First-principles data

TPSS predicts that ZrAg5 (P4/mmm) has a density of states within about 0.2 eV of the Fermi level of 0.478 states/eV per atom. optB86b-vdW predicts that Ti2Nb2WRu3 (I4mm) (remark: doubtful: it includes the strain energy of another functional's geometry) has an energy relative to the P4mm order with 17% unlike pairs of -16.72 meV/atom. LAK gives Sr2Zn3Cd5 (P-4m2) (remark: doubtful: it includes the strain energy of another functional's geometry) a formation energy of -0.2 eV/atom. r2SCAN gives MnFeHfSi2 (I-4m2) (remark: doubtful) a volume of 14 Å³/atom. MS0 gives LaAs (Pm-3m) a density of states within about 0.2 eV of the Fermi level of 0.319 states/eV per atom and a mean Fermi velocity of 4.169 10⁵ m/s. HSE06 gives Rh3ReAs4 (Pm) (-1% biaxial strain in the (001) plane) a density of states within about 0.2 eV of the Fermi level of 0.395 states/eV per atom, an energy relative to the unstrained cell of 2.770 meV/atom and a mean in-plane stress, positive in tension of -2.965 GPa. LDA+SOC predicts that USbBi (P4/nmm) (+3.6% biaxial strain in the (001) plane) has a calculated band gap of 0.0 eV. HSEsol predicts that NiWO4 (P2/c) (spins 90° spiral) has a calculated band gap of 3.6 eV. In the lab, NiWO4 (monoclinic wolframite, P2/c) shows a band gap of 3.0 eV (powder, 300 K, optical absorption). HISS predicts that MoP2 (Cmc21) has a volume of 14 Å³/atom. HSE06 gives LiNbO3-type MgTiO3 (R3c) (-2% biaxial strain in the (0001) plane) a lattice constant a of 4.959 Å, a lattice constant c of 13.89 Å, a density of 4.047 g/cm³, a mean distance to the nearest neighbour of 1.867 Å, a shortest distance from O to its first shell of neighbours of 1.831 Å and a longest distance from O to its first shell of neighbours of 2.119 Å. When MgTiO3 (LiNbO3-type, R3c) is measured, a = 5.077, c = 13.716 Å (quenched from 21 GPa and 1600 °C, measured at ambient pressure, powder X-ray diffraction). When unstrained MgTiO3 (rhombohedral, R-3) is measured, the density is 3.84 g/cm³. HSE06 gives Ga2Se2Te (I41md) (+0.5% (100) biaxial strain) a volume of 30 Å³/atom. Experimentally, unstrained Ga2Se2Te (I41md) has a volume of 28.26 Å³/atom (diffraction). PBEsol predicts that CaRhCoP2 (I-4m2) (+1.5% (100) biaxial strain) has a density of states within about 0.2 eV of the Fermi level of 0.633 states/eV per atom, a spin polarisation near the Fermi level of 17.33 %, a largest spin moment on one atom of 0.491 μB, an energy relative to the unstrained cell of 4.905 meV/atom and a mean in-plane stress, positive in tension of 3.593 GPa. r2SCAN gives MnPt2 (C2/m) a volume of 15 Å³/atom. MS0 predicts that Ca2FeN2 (C2/m) (remark: not the ground state; doubtful: it includes the strain energy of another functional's geometry) has a formation energy of -0.7 eV/atom. r²SCAN+rVV10 gives V4Mn5O12 (C2/c) a volume of 11 Å³/atom. rVV10 predicts that Ru2CoPt4Cu (P4/mmm) ((001) biaxial strain, ε∥ = -1.5%, ε⊥ = 0) has a magnetic moment of 0.5 μB/atom.